When monoclinic C13H10N4O5 (C2, No. 5) (pressurized to 1.5 GPa) is calculated with LDA, the theoretical smallest valence-to-conduction band gap at the same k-point is 1.762 eV. We ran HSE06 on orthorhombic GaVO4 (Cmmm, No. 65) and found that its theoretical smallest valence-to-conduction band gap at the same k-point is 1.849 eV, its polycrystalline shear modulus in the Voigt-Reuss-Hill approximation is 110.6 GPa, its E_Hill is 282.2 GPa, its Voigt-Reuss-Hill Poisson ratio ν_VRH is 0.275, its polycrystalline longitudinal elastic wave velocity vl is 8.253 km s⁻¹ and its aggregate shear-wave velocity VS is 4.596 km s⁻¹. We ran PBEsol on orthorhombic BaGa2B2O7 (Cmcm, No. 63) ((001) biaxial strain, ε = -3%) and found that its theoretical smallest valence-to-conduction band gap at the same k-point is 4.171 eV. We ran HSE06 on trigonal InGa5AsSb5 (P3m1, No. 156) ([0001] axis strained uniaxially by +1.2%) and found that its theoretical smallest valence-to-conduction band gap at the same k-point is 0.524 eV. We ran evGW0@PBEsol on rhombohedral ordered Mg0.5Cd0.5Se0.5Te0.5 (R3m, No. 160) ((10-10) biaxial strain, ε = +2%) and found that its theoretical smallest valence-to-conduction band gap at the same k-point is 1.699 eV. We ran WC on HfO2 (Pnma) and found that its theoretical smallest valence-to-conduction band gap at the same k-point is 4.769 eV. In experiments on HfO2 (phase not stated), the smallest direct gap is 5.9 eV. We ran r²SCAN0 on Hf3TiS2Se6 (P3m1) and found that its theoretical smallest valence-to-conduction band gap at the same k-point is 1.690 eV. We ran GW (G₀W₀@PBEsol) on trigonal HgCl2 (P-3m1, No. 164) and found that its theoretical smallest valence-to-conduction band gap at the same k-point is 3.589 eV. Measurements on HgCl2 (Pnma) find a band gap of 4.4 eV. We ran HSE12s on monoclinic C2H6Zn (P21/c, No. 14) and found that its theoretical smallest valence-to-conduction band gap at the same k-point is 5.758 eV. We ran r2SCAN on rhombohedral KLi2LaCl6 (R3, No. 146) and found that its theoretical smallest valence-to-conduction band gap at the same k-point is 4.905 eV. We ran HSE06 on Mg2HfZrN4 (P2/m) (+2% biaxial strain in the (001) plane, other dimensions held) and found that its theoretical smallest valence-to-conduction band gap at the same k-point is 2.132 eV, its hole effective mass (harmonic mean over directions) is 0.471 mₑ, its strain-induced change in total energy is 13.51 meV/atom and its ⟨σ∥⟩ (tension positive) is 9.179 GPa. When antiperovskite Ca3SnO (Pm-3m, No. 221) (+1.5% biaxial strain parallel to (110), zero out-of-plane strain) is calculated with GW (G₀W₀@r²SCAN), the theoretical smallest valence-to-conduction band gap at the same k-point is 0.795 eV. We ran LDA on RbCdCO3H (P-6m2) and found that its theoretical smallest valence-to-conduction band gap at the same k-point is 0.777 eV. We ran HSE06 on monoclinic ordered SnSe0.5Te0.5 (Cm, No. 8) (at the lattice parameters of Pb2SeTe) and found that its theoretical smallest valence-to-conduction band gap at the same k-point is 1.216 eV, its hole effective mass (harmonic mean over directions) is 0.245 mₑ and its median of the optical transition energies is 2.859 eV. When orthorhombic Mg2AgF5 (Cmcm, No. 63) is calculated with HSE06, the theoretical smallest valence-to-conduction band gap at the same k-point is 4.330 eV. When trigonal Ca3Al3Sn2TaO14 (P321, No. 150) is calculated with PBEsol, the theoretical smallest valence-to-conduction band gap at the same k-point is 2.995 eV. We ran PBE0 on monoclinic C6H18Si2S (C2/c, No. 15) and found that its theoretical smallest valence-to-conduction band gap at the same k-point is 6.733 eV. When trigonal ordered Mg0.5Zn0.5S0.875Se0.125 (P3m1, No. 156) (+3% biaxial strain parallel to (10-10), zero out-of-plane strain) is calculated with DD-RSH-CAM, the theoretical smallest valence-to-conduction band gap at the same k-point is 3.377 eV. We ran HSE06+D3(BJ) on rhombohedral GeBiTe3 (R-3, No. 148) and found that its theoretical smallest valence-to-conduction band gap at the same k-point is 0.626 eV. When rhombohedral InGa6P7 (R3, No. 146) is calculated with HSE06, the theoretical smallest valence-to-conduction band gap at the same k-point is 2.471 eV and the hole effective mass (harmonic mean over directions) is 0.223 mₑ. We ran HSE06+D3 on hexagonal SiHBr3 (P63, No. 173) and found that its theoretical smallest valence-to-conduction band gap at the same k-point is 6.228 eV. When monoclinic ordered Mg0.5Zn0.5SnP2O8 (C2/m, No. 12) is calculated with HSE06, the theoretical smallest valence-to-conduction band gap at the same k-point is 4.970 eV. When tetragonal ordered In0.75Ga0.25Sb (I-42m, No. 121) ([110] axis strained uniaxially by +2%) is calculated with HSEsol (remark: doubtful: the gap is so narrow that the bands may be crossed or inverted), the theoretical smallest valence-to-conduction band gap at the same k-point is 0.139 eV. We ran LDA on orthorhombic ordered CuIn0.25Ga0.25Al0.5S2 (Amm2, No. 38) ([100] axis strained uniaxially by -2%) and found that its theoretical smallest valence-to-conduction band gap at the same k-point is 0.667 eV. When rhombohedral SrHfO3 (R-3c, No. 167) is calculated with r2SCAN, the theoretical smallest valence-to-conduction band gap at the same k-point is 4.754 eV. Experimentally, SrHfO3 (Pnma) has a band gap of 6.1 eV (film, spectroscopic ellipsometry). When tetragonal ordered SnS0.2Se0.6Te0.2 (I4mm, No. 107) (pressurized to 0.5 GPa) is calculated with GAM, the theoretical smallest valence-to-conduction band gap at the same k-point is 0.556 eV. When C22H18Cl2N2Pd (P-1) (at 2 GPa) is calculated with r²SCAN+D3(BJ), the theoretical smallest valence-to-conduction band gap at the same k-point is 2.750 eV. We ran r2SCAN on orthorhombic YBiO2Se (Cmcm, No. 63) and found that its theoretical smallest valence-to-conduction band gap at the same k-point is 2.398 eV. We ran HSE06 on orthorhombic LaSeCl (Pnma, No. 62) and found that its theoretical smallest valence-to-conduction band gap at the same k-point is 2.128 eV. When trigonal ordered Cd0.5Zn0.5O (P3m1, No. 156) ([1-100] axis strained uniaxially by -0.5%) is calculated with r2SCAN, the theoretical smallest valence-to-conduction band gap at the same k-point is 0.247 eV. When Ba2MgUO6 (Fm-3m) (+1% biaxial strain in the (111) plane) is calculated with r²SCANh, the theoretical smallest valence-to-conduction band gap at the same k-point is 3.309 eV. We ran HSE06+D3(BJ) on monoclinic ordered Sb2Se1.25S0.25Te1.5 (Cm, No. 8) ([100] axis strained uniaxially by +1.5%) and found that its theoretical smallest valence-to-conduction band gap at the same k-point is 0.700 eV.